compound & symmetry & experiment & theory & theoretical band gap [eV] \\
\hline
Cd$_2$NbSbO$_7$ & P4$_1$22 & - & HSE & 3.63 \\
LuCuZn2O4 & P-3m1 & - & r²SCAN & 1.69 \\
Li2CdSnTe4 & I-42m & - & DD-r2SCANH with spin-orbit coupling & 1.62 \\
Cr$_3$MnFe$_4$Al$_8$Si$_8$ & Cmm2 & - & HSE & 0.00 \\
Y$_7$Pd$_2$Au & Cmc2$_1$ & - & BEEF-vdW & 0.00 \\
RbGaH$_3$ & P2$_1$/c & - & r2SCANh & 4.59 \\
kesterite CuZn$_2$InS$_4$ & - & - & r²SCAN & 1.16 \\
copper indium telluride (CuInTe$_2$) & P4$_1$2$_1$2 & CuInTe2 (I-42d): band gap = 1.0 eV & HSE & 1.04 \\
CaY2HfTe6 & C2/m & - & HSE & 1.30 \\
Be$_2$SnSiAs$_4$ & Pc & - & r²SCAN & 0.71 \\
GaBAs$_2$ & I$\bar{4}$2d & - & r²SCAN & 1.12 \\
Zr$_3$NiP$_2$ & Pnma & - & r²SCAN & 0.00 \\
gallium borate (GaBO$_3$) & C2/c & - & HSE & 5.74 \\
Zn$_3$As$_2$S$_2$ & C222 & - & r2SCAN+rVV10 & 1.17 \\
Ce2Si2S7 & P-1 & - & r²SCAN & 0.66 \\
Y$_3$SbO$_7$ & Cmcm & - & r²SCAN & 3.84 \\